Computed values

[PBEsol] Ni5S8 (No. 12), +2% (001) biaxial strain, out-of-plane dimension fixed: density of states N(E) averaged over approximately E_F ± 0.4 eV = 0.585 states/eV per atom
[PBE] LiNbO3-type ZnGeO3 (R3c): orientationally averaged effective hole mass (harmonic average) = 2.564 m0
[PBE] RuCo3 (No. 187): Drude ħω_p (c-axis component) = 4.639 eV, bulk resistivity × MFP, directional mean = 6.394 10⁻¹⁶ Ω m², ρ_0λ within the basal plane = 5.551 10⁻¹⁶ Ω m², ρ_0 × λ (∥ c) = 9.184 10⁻¹⁶ Ω m²
[PBE] TaVO5 (No. 107): theoretical band gap = 0.15 eV
[HSE06@PBE] Mg2Zn4SSe5 (No. 156), -0.8% (0001) biaxial strain: theoretical band gap = 2.46 eV
[rev-vdW-DF2] LiSbO2 (No. 99) (remark: doubtful: the cell is unstable against strain in DFT): elastic stiffness coefficient c11 = 96.10 GPa, elastic stiffness coefficient c12 = 111.0 GPa, elastic stiffness coefficient c13 = 19.11 GPa, elastic stiffness coefficient c33 = 14.64 GPa, elastic stiffness coefficient c44 = 6.44 GPa
[HSE06@PBE] MgBr2 (No. 166), same cell size and shape as MgCl2: theoretical direct band gap = 6.022 eV; vs observed: unstrained MgBr2 (P-3m1): band gap = 8.2 eV
[GFN1-xTB (tight binding)] GeSn4 (No. 166): elastic stiffness coefficient c44 = 17.00 GPa
[LDA] 2H-GaP: atomic volume = 19.6 Å^3/atom; vs observed: GaP (F-43m): volume = 20.24 Å³/atom (diffraction)
[SevenNet-l3i5 (machine-learned potential)] Cs2CrCl4 (I4/mmm), +1% biaxial strain in the (001) plane: E_strained − E_unstrained = 0.657 meV per atom, mean in-plane stress (negative in compression) = 0.323 GPa
[PBEsol] MnFeCoNi5 (No. 25), -0.5% (001) biaxial strain: magnetic moment = 1.29 μ_B/atom
[SCAN] L1₂-ordered AgPt3: density of states N(E) averaged over approximately E_F ± 0.4 eV = 0.759 states/eV per atom
[MACE-MPA-0 (machine-learned potential)] orthorhombic Ti3Sn, +2% (010) biaxial strain: E_strained − E_unstrained = 3.309 meV per atom, mean in-plane stress (negative in compression) = 1.638 GPa
[r2SCAN] Ni4GeSi3 (No. 38): density of states N(E) averaged over approximately E_F ± 0.2 eV = 0.275 states/eV per atom
[PBE+D3(BJ)] SnSiO4 (No. 65), -3% (001) biaxial strain, out-of-plane dimension fixed: theoretical band gap = 2.50 eV
[PBEsol] Ga3As2P (No. 156): θ_D from the mean sound velocity = 361.4 K
[PBE] LaScNb2O8 (No. 82), -3% strain applied along the [001] axis (remark: doubtful): m_e* = 2.22 m0
[r2SCAN] Pb3Sn2S5 (No. 12): atomic volume = 25.8 Å^3/atom
[PBEsol] CdBr2, sheet, on the lattice of CdCl2: m_e* = 0.35 m0
[GLLB-SC] GeO (Cmc21), at 2 GPa: orientationally averaged effective hole mass (harmonic average) = 1.214 m0
[PBE+D3(BJ)] NaBiS2 (P4/mmm): atomic volume = 22.3 Å^3/atom
[BLYP] CoCuSi4 (No. 166), +4.5% (0001) biaxial strain, out-of-plane dimension fixed: density of states N(E) averaged over approximately E_F ± 0.2 eV = 0.363 states/eV per atom, E_strained − E_unstrained = 40.93 meV per atom, mean in-plane stress (negative in compression) = 8.799 GPa
[HSE06] TiSeTe, 2D sheet, same cell size and shape as MoSeTe (remark: doubtful: this k-mesh is coarse for a metal): E_vac − E_F = 4.80 eV
[HSE06@PBE] fluorite CdF2 (No. 225), +2.4% (111) biaxial strain, out-of-plane dimension fixed: theoretical direct band gap = 5.330 eV; vs observed: unstrained CdF2 (Fm-3m): smallest direct gap = 8.4 eV